| compound | space group | case | functional | remark | calculated band gap [eV] | experiment |
|---|---|---|---|---|---|---|
| c-BN | - | - | DD-r²SCANH | - | 6.61 | band gap = 6.4 eV (zincblende, 300 K) |
| Ta₃WMn₂ | P4/mmm | - | SOGGA | - | 0.00 | - |
| Sn₄S₆SeTe | R3m | - | DFT-LDA | doubtful: the gap is so narrow that the bands may be crossed or inverted | 0.10 | - |
| CaIn₂Ga₂ | I4/mmm | (100) facet, 9.1 Å thick film | r2SCAN meta-GGA | - | 0.00 | - |
| Sr3CoC3PN2 | Pm | - | r²SCAN+rVV10 | - | 0.66 | - |
| CaAs₂ | Pnma | (001) facet, 15.5 Å thick film | HISS | - | 0.00 | - |
| CsMgZn₃As₃ | Pmm2 | - | r²SCAN0 | - | 1.87 | - |
| Ti₃W₂Rh | P4/mmm | - | DFT (PBEsol) | - | 0.00 | - |
| SrZn₂P₂ | I4/mmm | (101) facet, 11.2 Å thick film | HISS | - | 1.96 | bulk SrZn2P2 (P-3m1): band gap = 1.7 eV (powder, diffuse reflectance) |
| MgIrZn₂ | Fmmm | - | r2SCAN meta-GGA | - | 0.00 | - |
| Rh₂Pt | I4/mmm | (100) facet, 5.4 Å thick film | HSE06 hybrid DFT | - | 0.00 | - |
| Pt₂Zn₄AlSi | - | (112̄0)-oriented film, roughly 10 angstroms thick, using the ordered phase's crystallographic axes, outermost platinum atoms replaced by palladium | HSE06 hybrid DFT | - | 0.00 | - |